DFT results

## In2AlBN4 (space group No. 82), uniaxial strain ε = +1% along [110]
DFT-PBEsol results
cell volume per atom: 11.1 Å3/atom

## CdAs2O6 (space group No. 162)
DFT-r2SCAN results
cell volume per atom: 11.1 Å3/atom
expt.: volume = 10.91 Å³/atom (293 K, diffraction)

## Pb3GeSi6 (space group R3m)
PET-OMat-S (machine-learned potential) results
cell volume per atom: 26.6 Å3/atom

## CdTl4Sb4Se (space group No. 160)
DFT-r2SCAN results
cell volume per atom: 35.9 Å3/atom

## HfTiSe2Te2 (space group No. 164)
DFT (LDA) results
cell volume per atom: 23.4 Å3/atom

## Cs2LiRhBr6 (space group P-3m1)
PET-OMAD-S (machine-learned potential) results
cell volume per atom: 30.5 Å3/atom

## Ti4RhCu3 (space group P4mm)
MACE-MPA-0 (machine-learned potential) results
cell volume per atom: 14.6 Å3/atom

## Hf4AuGeN2 (space group No. 187)
DFT-r2SCAN results
cell volume per atom: 15.5 Å3/atom

## Ag7Sn (space group No. 225), (111) plane strained biaxially by +1.5%
DFT-PBEsol results
cell volume per atom: 17.7 Å3/atom

## InCdGaF6 (space group No. 149)
PET-MAD-S 1.6 (machine-learned potential) results
cell volume per atom: 17.2 Å3/atom

## Ca2RhNiZn (space group No. 8)
SOGGA11 results
cell volume per atom: 21.5 Å3/atom

## Na2Cu2ZrSe4 (space group C2/m)
DFT-HSE06 results
cell volume per atom: 21.2 Å3/atom

## Mo2RuNi (space group P4/mmm)
DFT-PBEsol results
cell volume per atom: 13.5 Å3/atom

## η-AuSn4 (space group No. 68)
HSE12+SOC results
cell volume per atom: 25.1 Å3/atom
expt.: AuSn4 (Aea2): volume = 24.84 Å³/atom (diffraction)

## SnGe2SiO8 (space group No. 65)
DFT-PBEsol results
cell volume per atom: 9.7 Å3/atom

## Ga7PAs4Sb2 (space group No. 160)
PET-MAD-S 1.6 (machine-learned potential) results
cell volume per atom: 24.1 Å3/atom

## Na3AsS4 (space group I-43m)
MACE-MPA-0 (machine-learned potential) results
cell volume per atom: 22.5 Å3/atom

## LiZrRhGe (space group No. 216)
DFT-r2SCAN results
cell volume per atom: 15.1 Å3/atom

## Li2HgSiSSe3 (space group No. 8)
PET-MAD-S 1.6 (machine-learned potential) results
cell volume per atom: 23.2 Å3/atom

## ZrGa2 (space group No. 191)
BEEF-vdW results
cell volume per atom: 18.1 Å3/atom
expt.: ZrGa2 (Cmmm): volume = 17.69 Å³/atom (diffraction)

## SrPb3Se4 (space group Cmmm)
DFT-PBEsol results
cell volume per atom: 28.9 Å3/atom

## Ca3SnSe4 (space group P4/mmm)
DFT-HSE06 results
cell volume per atom: 26.6 Å3/atom

## LaBiO2Se (space group No. 11)
MACE-MPA-0 (machine-learned potential) results
cell volume per atom: 21.4 Å3/atom

## TaW5Ti2 (space group I4/mmm)
DFT-HSE06 results
cell volume per atom: 16.0 Å3/atom

## Cd3HgSTe3 (space group P3m1)
SOGGA11 results
cell volume per atom: 35.6 Å3/atom

## ZrHfS3Te (space group P3m1), +1% biaxial strain in the (0001) plane
DFT (LDA) results
cell volume per atom: 23.4 Å3/atom

## ZnHg3Se4 (space group No. 38)
DFT-r2SCAN results
cell volume per atom: 27.7 Å3/atom

## TlInBi2O8 (space group No. 12)
DFT-PBEsol results
cell volume per atom: 15.9 Å3/atom

## zinc-blende CdS (space group F-43m), -0.5% biaxial strain in the (110) plane
PET-OMat-S (machine-learned potential) results
cell volume per atom: 26.0 Å3/atom
expt.: unstrained CdS (F-43m): volume = 24.81 Å³/atom (diffraction)

## AlGa2PAs2 (space group No. 119)
PET-OMat-S+D3(BJ) (machine-learned potential) results
cell volume per atom: 21.9 Å3/atom

## La3Sn (space group No. 221)
DFT-r2SCAN results
cell volume per atom: 32.1 Å3/atom
expt.: volume = 33.65 Å³/atom (diffraction)

## PdNiSn4 (space group No. 123)
DFT-PBEsol results
cell volume per atom: 21.1 Å3/atom